With LDA, we obtain for Mo4SSe7 (space group Cm) (+2.4% biaxial strain in the (100) plane, other dimensions held) a theoretical minimum direct band gap of 1.125 eV.

With GW (G₀W₀@PBE), we obtain for silver nitrate (space group R3m) a theoretical minimum direct band gap of 4.754 eV.

Calculations on TiNiSi (space group F-43m) with r²SCAN yield a theoretical minimum direct band gap of 1.540 eV.

With HSE06@PBE, we obtain for indium monotelluride (space group P$\bar{6}$m2) a theoretical minimum direct band gap of 0.729 eV. Measurements on InTe (I4/mcm) find a band gap of 0.22 eV (polycrystal, optical absorption).

With HSEsol, we obtain for a sheet of PbTiCl3I3 (+1.6% biaxial strain in its plane) a theoretical minimum direct band gap of 2.320 eV.

With PBEsol0, we obtain for ordered PbSe$_{0.5}$Te$_{0.5}$ (space group R$\bar{3}$m) a theoretical minimum direct band gap of 1.194 eV. Measurements on PbSe0.5Te0.5 (alloy, Fm-3m) find a band gap of 0.3 eV (300 K, optical gap).

Calculations on Ta2O5 (space group Pmmn) with PBE0@PBE yield a theoretical minimum direct band gap of 5.247 eV. In the lab, Ta2O5 (Amm2) shows a band gap of 4.0 eV (powder, diffuse reflectance).

Calculations on ilmenite-type lithium tantalate (under +5.4% shear between [11$\bar{2}$0] and [0001]) with GGA-PBE yield a theoretical minimum direct band gap of 4.530 eV. When unstrained LiTaO3 (R3c) is measured, the smallest direct gap is 4.9 eV (298 K).